DFT results

1. Sn₃Ge₃SeS₂Te₃ [Cm, #8]: MACE-MPA-0 (machine-learned potential) transverse acoustic velocity vT in polycrystalline form 1.617 km s⁻¹, Debye temperature from elastic constants 177.6 K
2. AlB2-type YB₂: r2SCAN volume per atom 12.1 Å³ per atom; vs measured: volume = 11.98 Å³/atom (diffraction)
3. Cd₂SSe [P3m1, #156], (112̄0) facet, 8.6 Å film: HSE06@PBE theoretical band gap 2.46 eV
4. α-Sr2VO4 [I4/mmm], Fe substituting for V, 1 in 5: r2SCAN DOS within ~0.4 eV of EF 0.192 states/eV per atom, spin polarization near the Fermi level 76.69 %, total spin magnetic moment of the cell 7.737 μ_B, largest on-site spin moment 3.828 μ_B
5. Ta₂WRu [P4/mmm, #123]: PBEsol unit cell dimension a 3.174 Å, c lattice constant 6.356 Å, theoretical density 16.78 g/cm^3, mean NN distance 2.748 Å, minimum nearest-neighbour distance 2.747 Å
6. ScN, thin film exposing the (001) face, about 14 Å thick: HSE03 CBM depth below vacuum 3.18 eV
7. GeBi₂Te₄ [R3̄m, #166], Sn atom occupying a Bi lattice site (SnBi), 1 in 8: LDA (remark: doubtful: it includes the strain energy of another functional's geometry) substitution energy E_sub 0.02 eV
8. TaS₄ [P4/mcc, #124]: WC theoretical band gap 0.00 eV
9. Na₄MgAu [I422, #97], neutral Au vacancy (VAu), 24-atom cell, from the pure elements: PBEsol formation energy 1.28 eV
10. L12 TiZn3 [Pm-3m], (111) surface, 8.9 Å film: LDA DOS within ~0.2 eV of EF 0.866 states/eV per atom
11. ε-TaN [P6̄2m, #189], (101̄0) facet, 12.0 Å film: PET-OMAD-S (machine-learned potential) surface energy per unit area 2.46 J/m2
12. LiTi₂O₄ [Imm2, #44], N atom occupying an O lattice site (NO) (site 3 of 4), 1 in 20: r2SCAN unit cell dimension a 3.802 Å, unit-cell parameter b 4.048 Å, c lattice constant 9.092 Å, mean distance between the dopant and its 5 nearest neighbours 1.980 Å, volume change per atom 0.984 %
13. marcasite FeTe₂, (010) facet, 6.3 Å film: PBE (remark: doubtful) mean NN distance 2.495 Å, slab thickness between the outermost nuclei 5.056 Å, minimum nearest-neighbour distance 2.461 Å
14. Hf4NiP [P4/mcc], (101) surface, 8.0 Å film: PET-OMat-S (machine-learned potential) surface energy per unit area 1.70 J/m2
15. Al₃As₂P [Cmc2₁, #36]: GFN1-xTB (tight binding) bulk modulus B 68 GPa
16. SnPtS₄ [P2/m, #10], two-dimensional crystal, 2 layers: PBE+D3(BJ) VBM depth below vacuum 6.10 eV
17. KBa₂AsBr₂ [Amm2, #38], Lu atom occupying a Ba lattice site (LuBa), 1 in 8: PBE unit cell dimension a 12.58 Å, unit-cell parameter b 4.598 Å, c lattice constant 7.963 Å, mean distance between the dopant and its 7 nearest neighbours 3.385 Å, volume change per atom -2.172 %
18. Mg₂SiGeN₄ [Pc, #7]: PET-OMat-S (machine-learned potential) transverse acoustic velocity vT in polycrystalline form 5.042 km s⁻¹, Debye temperature from elastic constants 739.1 K
19. Al4As3Sb [Cm], (010) surface, 4.1 Å film: PBE mean NN distance 2.450 Å, slab thickness between the outermost nuclei 3.128 Å, minimum nearest-neighbour distance 2.414 Å
20. α-Zr [P63/mmc], (0001) surface, 12.9 Å film: PBE surface energy per unit area 1.59 J/m2; vs measured: Zr (α (hcp), P63/mmc): mean surface energy = 1.9 J/m²
21. LiBC5 [Amm2]: SCAN (remark: doubtful: it includes the strain energy of another functional's geometry) enthalpy of formation -0.23 eV atom⁻¹
22. GeSi₂N₄ [Pm, #6], C atom occupying a N lattice site (CN) (site 4 of 8), 1 in 16: HSE06@PBE theoretical largest Eg near the Fermi energy 2.416 eV, theoretical energy gap between occupied and unoccupied states 1.962 eV, total spin magnetic moment of the cell 1 μ_B, largest on-site spin moment 0.234 μ_B
23. orthorhombic FeB₄, (010) facet, 5.3 Å film: r2SCAN+rVV10 DOS within ~0.2 eV of EF 0.323 states/eV per atom, spin polarization near the Fermi level -23.65 %, largest on-site spin moment 1.244 μ_B
24. AlGa₃O₆ [Cm, #8]: PBE (remark: doubtful: it includes the strain energy of another functional's geometry) E_mix (ref. Ga₂O₃ and Al₂O₃, both C2/m) 13.88 meV per atom
25. L12-ordered Fe₃Pt, (111) facet, 8.5 Å film: EAM (force field) surface energy per unit area 2.09 J/m2
26. thortveitite-type In₂Ge₂O₇ [C2/m, #12], (110) facet, 15.7 Å film: PBE (remark: doubtful: it includes the strain energy of another functional's geometry) surface energy per unit area 0.83 J/m2
27. SnGeO₄ [Cmmm, #65], (010) facet, 16.4 Å film: PBEsol CBM depth below vacuum 6.48 eV
28. argutite (GeO₂), (110) facet, 12.7 Å film: PBEsol theoretical direct gap Eg,dir 1.120 eV; vs measured: bulk GeO2 (rutile, P42/mnm): band gap = 4.68 eV
29. PbSn₄SeTe₄ [Fmm2, #42]: PBE c lattice constant 32.30 Å
30. FeS [Pnma, #62], (001) facet, 5.6 Å film: PBE (remark: doubtful) surface energy per unit area 0.30 J/m2
31. HfZr2N3 [P-3m1], (10-10) surface, 8.3 Å film: PET-MAD-S 1.6 (machine-learned potential) surface energy per unit area 2.57 J/m2
32. HfTaNbC₃ [Imm2, #44], (010) facet, 6.7 Å film: PBEsol work function Φ 3.38 eV